Formula, Symmetry, System, Method, Result, expt.
ordered MgI0.75Br1.25, -, "S(I) (site 2 of 3) in a sheet, 16.7% S", DFT-LDA, distance between the outermost atomic planes 3.652 angstrom; mean dopant–neighbour distance over the 3 closest atoms 2.449 angstrom; relative variation of the area per atom -0.600 %, -
Li9NP2, R-3m, -, optB88-vdW, average electron effective mass 0.37 m_0, -
ordered SrCaSi0.5Ge0.5, Pmn21, "Y(Ca) (next to 1 Ge and 3 Si), 1 in 8", GGA-PBEsol, substitution energy E_sub 0.16 eV, -
SeTeW, P-6m2, -, HSE, calculated maximum gap around the Fermi energy 0.903 eV; calculated energy of the lowest unoccupied state relative to the highest occupied state 0.903 eV, -
β-tin, I41/amd, -, GGA-PBEsol, density of states within about 0.2 eV of the Fermi energy 0.458 states/eV per atom; mean Fermi speed 12.91 10⁵ m/s, -
As4Co3HfIr3, Amm2, -, SevenNet-l3i5 (machine-learned potential), VRH shear modulus G 42.40 GPa; Young's modulus (Voigt–Reuss–Hill average) 119.2 GPa; frequency of the highest optical mode at Γ in the computed cell 297.9 cm^-1, -
B6NP5, P31m, -, GGA-PBE, mass per unit volume 3.033 g/cm^3; ⟨d_NN⟩ 1.804 angstrom; a-axis length 5.365 angstrom; lattice constant c 5.134 angstrom; average B nearest-neighbor distance 1.728 angstrom, -
CoP2Zr, P4/nmm, -, GGA-PBE, a-axis length 3.596 angstrom; lattice constant c 8.913 angstrom, -
Mg2S3Te3Zn4, Cm, "(010) facet, 18.5 Å film", PBEsol+D3(BJ), VBM depth below vacuum 5.32 eV, -
LiI, Fm-3m, "(110) surface, 17.0 Å film", PBEsol+D3, EA 1.70 eV, LiI (Fm-3m): electron affinity 1.4 eV
YSc2In2N5, Immm, "(010) surface, 4.7 Å film", GGA-PBEsol, ⟨d_NN⟩ 2.229 angstrom; height difference between the highest and lowest nuclei in the film 2.651 angstrom; shortest nearest-neighbor distance 2.130 angstrom, -
zinc-blende ZnSe, F-43m, "(110) surface, 11.9 Å film", r²SCAN, EA 3.70 eV, "electron affinity 4.12 eV ((110) face, photoemission ionisation energy minus band gap)"